Tersoff (force field) predicts that CSi<sub>7</sub> in R3 (+0.8% (0001) biaxial strain) has an energy relative to the unstrained structure of 1.179 meV atom⁻¹ and an avg. in-plane stress (+ = tension) of 1.514 GPa.
DFT (r2SCAN) gives Pt<sub>2</sub>SeTe<sub>3</sub> in Pm a mean atomic volume of 25.2 Å³/atom.
HSEsol predicts that GeO<sub>7</sub>Sc<sub>2</sub>Si in Cm has a theoretical E<sub>g</sub>^dir of 6.632 eV.
rev-vdW-DF2 predicts that BGaP<sub>2</sub> in P-6m2 has a mean atomic volume of 20.6 Å³/atom.
As measured, NaFeO2 (β, Pna21) has an ordered moment of 4.2 μB (for Fe, 290 K). hybrid DFT (HSE06) predicts that sodium iron oxide (NaFeO<sub>2</sub>) in C2/m has a largest single-site spin moment (m<sub>max</sub>) of 4.202 μB.
PET-OMat-S+D3(BJ) (machine-learned potential) predicts that scandium yttrium aluminum nitride (Sc<sub>4</sub>YAl<sub>2</sub>N<sub>7</sub>) in R3m has a polycrystalline shear modulus in the Voigt-Reuss-Hill approximation of 138.1 GPa, a polycrystalline Young's modulus (Hill) of 338.2 GPa, a C<sub>11</sub> of 390.9 GPa, a C<sub>12</sub> of 124.9 GPa, a C<sub>13</sub> of 92.43 GPa and a C<sub>33</sub> of 441.8 GPa.
AM05 gives the Mn-Pt-Co compound Mn<sub>2</sub>PtCo in C2/m (external pressure of 7.5 GPa) a near-Fermi-level density of states (DOS, window half-width ≈ 0.2 eV) of 1.433 states/eV per atom and a mean Fermi velocity ⟨v<sub>F</sub>⟩ of 2.682 10⁵ m/s.
DFT (PBE) gives ruthenium cobalt nickel silicide (Ru<sub>2</sub>Co<sub>2</sub>NiSi<sub>10</sub>) in R3m (uniaxial strain ε = +1.5% along [0001]) a near-Fermi-level density of states (DOS, window half-width ≈ 0.4 eV) of 0.356 states/eV per atom, an energy relative to the unstrained structure of 2.097 meV atom⁻¹ and a uniaxial stress σ (positive in tension) of 3.272 GPa.
r2SCAN+rVV10 predicts that indium gallium selenide (InGa<sub>3</sub>Se<sub>4</sub>) in P3m1 has a mean atomic volume of 25.7 Å³/atom.
PBE+D3(BJ) predicts that Pt<sub>2</sub>SeTe<sub>5</sub>Ti in P3m1 (same cell size and shape as HfPt<sub>2</sub>SeTe<sub>5</sub>) has a total magnetic moment per atom of 0.04 μB/atom.
DFT (PBEsol) predicts that tungsten molybdenum silicide (W<sub>2</sub>MoSi<sub>6</sub>) in C222 (+2.4% (100) biaxial strain) has an energy relative to the unstrained structure of 23.70 meV atom⁻¹ and an avg. in-plane stress (+ = tension) of 11.35 GPa.
MACE-MPA-0 (machine-learned potential) predicts that the Fe-Au-Ni compound FeAu<sub>2</sub>Ni<sub>4</sub> in R-3m has a lowest zone-center optical phonon frequency (negative if imaginary) of 39.88 cm-1.
DFT (PBE) predicts that the Ni-Pb compound NiPb<sub>2</sub> in Pnnm (same cell size and shape as NiSb<sub>2</sub>) has an average nearest-neighbor distance of 2.521 Å and a mean Pb-site bond distance (CN = 4) of 2.706 Å.
hybrid DFT (HSE06) predicts that a 2D form of neodymium lanthanum selenide (NdLaSe<sub>6</sub>) (same cell size and shape as NdLaTe<sub>6</sub>) (remark: doubtful: this k-mesh is coarse for a metal) has a work function of 6.58 eV.
MACE-MPA-0 (machine-learned potential) gives the Ta-Nb-Mo-Co compound TaNbMo<sub>2</sub>Co<sub>8</sub> in P3m1 (remark: without LO-TO splitting) an ω<sub>max</sub>(Γ) of 327 cm-1.
r2SCAN+D3(BJ)-ATM gives zinc chloride (ZnCl<sub>2</sub>) in R-3m a C<sub>33</sub> of 23.80 GPa, a C<sub>44</sub> of 5.38 GPa and an isotropic Poisson ratio (VRH) of 0.287.
In the lab, unstrained AgAlSe2 (I-42d) shows a volume of 23.83 Å³/atom (diffraction). PBE+D3(BJ) predicts that chalcopyrite AgAlSe<sub>2</sub> (-3% (110) biaxial strain) has a mean atomic volume of 23.8 Å³/atom.
DFT (r2SCAN) gives NaCl-type HV a near-Fermi-level density of states (DOS, window half-width ≈ 0.2 eV) of 0.764 states/eV per atom and a mean Fermi velocity ⟨v<sub>F</sub>⟩ of 2.866 10⁵ m/s.
As measured, FRb (Fm-3m) has an optical gap of 9.5 eV (lowest absorption peak). DFT (PBEsol) predicts that rock-salt FRb in Fm-3m has a theoretical energy gap of 5.62 eV.
Experimentally, unstrained Sr2MnO4 (I4/mmm) has a volume of 12.80 Å³/atom (diffraction). DFT (PBE) predicts that Sr2MnO4 in I4/mmm (-0.8% biaxial strain in the (001) plane) has a mean atomic volume of 13.0 Å³/atom.
PET-OMat-S (machine-learned potential) predicts that ScNi2In in Fm-3m has a mean atomic volume of 15.4 Å³/atom.
DFT (PBEsol) gives CdAs2O6 in P-31m (+0.75% biaxial strain in the (0001) plane) an out-of-plane strain ε<sub>⊥</sub> for the (0001) orientation of -0.652 %.
WC predicts that Sn2TaNb3Ge4Sb2 in I4mm (on the lattice of Bi2TaNb3Ge4Sb2) has a near-Fermi-level density of states (DOS, window half-width ≈ 0.4 eV) of 0.356 states/eV per atom.
PET-OMAD-S (machine-learned potential) gives TaNbCN in P31m (remark: without LO-TO splitting) an ω<sub>max</sub>(Γ) of 660 cm-1.